Benchmark for NaZnAs (P4/nmm)

Lattice constant c. Measurements give 7.088 Å (C38). Calculations give 7.03 Å with r2SCAN and 7.051 Å with PBEsol.

Lattice constant a. Measurements give 4.176 Å. Calculations give 4.121 Å with PBEsol and 4.139 Å with r2SCAN.